| crystal | symmetry | case | experiment | theory | remark | result |
|---|---|---|---|---|---|---|
| Ce4TeSe3Cl4 | I4mm | - | - | SevenNet-l3i5 (machine-learned potential) | - | bulk modulus 54 GPa |
| CaTi2WO8 | C2/m | - | - | r2SCAN meta-GGA | - | volume 12 Å³/atom |
| NaSrLaF6 | P3 | fluorine-site oxygen (OF) (next to 8 F, 1 La, 1 Na and 2 Sr), 5.56% O-doped | - | r2SCAN meta-GGA | - | calculated widest gap near the Fermi level 3.919 eV; calculated gap between filled and empty levels 2.050 eV |
| Co2PtPdSi2 | P4mm | - | - | DFT (PBEsol) | - | lattice constant a 3.528 Å; lattice constant c 5.977 Å |
| Hg2Zn3Se2S2Te | Pm | - | - | revPBE0 | doubtful: it includes the strain energy of another functional's geometry | energy of mixing from Hg2Zn3Se4Te and Hg2Zn3S4Te in the R3m structure 4.155 meV/atom |
| SrMg2Ir4Si4 | I-42m | - | - | r2SCAN meta-GGA | - | density of states within about 0.4 eV of the Fermi level 0.365 states/eV per atom |
| Mg12RhIn3 | P4/mmm | Ga substituting for In (site 2 of 2), 1 in 6 | - | DFT-LDA | - | density of states within about 0.4 eV of the Fermi level 0.439 states/eV per atom |
| inverse perovskite Ba3PbO | - | - | a = 5.489 Å (single crystal, 295 K, single-crystal X-ray diffraction) | r2SCAN meta-GGA | - | lattice constant a 5.486 Å; density 6.388 g/cm³; mean distance to the nearest neighbour 2.970 Å; mean distance from Pb to its 12 nearest neighbours 3.879 Å |
| Ba2LaCu5S6 | C2/m | sulfur-site nitrogen (NS) (3-fold site), site fraction 1/12 | - | AM05 | doubtful: the moment doesn't fit the electron count, so bands are partly filled on this k-mesh | calculated widest gap near the Fermi level 0.822 eV; calculated gap between filled and empty levels 0.000 eV |
| Fe10CoNi | P-1 | - | - | SevenNet-0 (machine-learned potential) | - | transverse speed of sound in a polycrystal 2.434 km/s; elastic Debye temperature 359.6 K |
| YPd5Te | P4/mmm | - | - | DFT (PBEsol) | - | lattice constant a 4.118 Å; lattice constant c 7.347 Å |
| Bi2S2Se(010) surface | Immm | d_slab = 13.8 Å | - | HSE06 hybrid DFT | - | calculated smallest direct gap 1.614 eV |
| Sr2Ag2In | - | (101) film, about 9 Å thick (on the ordered crystal's own axes) | - | DFT (PBEsol) | - | density of states within about 0.2 eV of the Fermi level 0.647 states/eV per atom |
| CsRbAg6TeS3 | Cm | - | - | r2SCAN meta-GGA | - | bulk modulus 13 GPa |
| CaAuBi | R-3m | neutral Au-on-Bi antisite, 24-atom cell | - | DFT (PBEsol) | - | density of states within about 0.4 eV of the Fermi level 0.252 states/eV per atom |
| V2CuGa(010) surface | P21/m | d_slab = 9.4 Å | - | vdW-DF2 | doubtful: it includes the strain energy of another functional's geometry | surface energy 1.4 J/m2 |
| BeCu2I4 | I-42m | (101) surface, 21.0 Å film | - | r2SCAN meta-GGA | - | ionization potential 5.4 eV |
| FrRb4H5(100) surface | Immm | d_slab = 6.4 Å | - | HSE06 hybrid DFT | - | calculated smallest direct gap 2.583 eV |
| KHO | P21/c | - | - | HSE06 hybrid DFT | - | calculated smallest direct gap 5.451 eV |
| WGe2 | I4/mmm | germanium-site nickel (NiGe), 5.56% Ni-doped | - | DFT (PBEsol) | - | density of states within about 0.4 eV of the Fermi level 0.371 states/eV per atom |
| ZnCd3Sn4As6Sb2 | P1 | - | - | PET-MAD-S 1.6+D3(BJ) (machine-learned potential) | - | volume 29 Å³/atom |
| Mo2CrRuN4 | P-3m1 | nitrogen-site carbon (CN) (next to 3 Mo and 3 Ru), site fraction 1/16 | - | r2SCAN meta-GGA | - | lattice constant a 2.877 Å; lattice constant c 10.93 Å; mean distance from the doped site to its 6 nearest neighbours 2.145 Å; change in volume per atom 3.121 % |
| YSc4 | I4/m | - | - | DFT (PBEsol) | - | formation energy 0.1 eV/atom |
| ordered Mg0.5Zn0.5O | P63mc | neutral vacant oxygen site (VO) (next to 3 Mg and 1 Zn), pure-element reservoirs, 32-atom supercell | - | MACE-MPA-0 (machine-learned potential) | - | formation energy 6.0 eV |
| Fe2Co3Pd3 | P-4m2 | - | - | DFT (PBEsol) | - | density of states within about 0.4 eV of the Fermi level 0.846 states/eV per atom; spin polarisation near the Fermi level -55.42 %; largest spin moment on one atom 3.047 μB |
| WMo2SSe5 | Cm | two-dimensional (2D) nanosheet, 2 ML | - | r2SCAN+D3(BJ) | doubtful | electron affinity 4.3 eV |
| MgLa2Co2(010) surface | Immm | d_slab = 11.4 Å | - | DFT-LDA | - | density of states within about 0.2 eV of the Fermi level 0.941 states/eV per atom |
| mcbirneyite (Cu3V2O8) | - | copper-site bismuth (Bi_Cu) (4-fold site), site fraction 1/6 | - | r2SCAN meta-GGA | - | lattice constant a 5.529 Å; lattice constant b 5.394 Å; lattice constant c 6.412 Å; mean distance from the doped site to its 4 nearest neighbours 2.316 Å; change in volume per atom 7.266 % |
| HfCo4Ge6(001) surface | I-42m | d_slab = 8.5 Å | - | DFT (PBEsol) | - | density of states within about 0.2 eV of the Fermi level 0.522 states/eV per atom |
| NbSiSb | P4/nmm | antimony-site gallium (GaSb), site fraction 1/8 | - | PET-OMat-S (machine-learned potential) | - | substitution energy 0.2 eV |
| PtPdGe4 | R-3m | - | - | vdW-DF-cx | - | density of states within about 0.4 eV of the Fermi level 0.423 states/eV per atom |
| Y4CuZn2Ga | R-3m | - | - | DFT (PBEsol) | - | lowest optical phonon at the zone centre (negative if imaginary) 78.83 cm⁻¹ |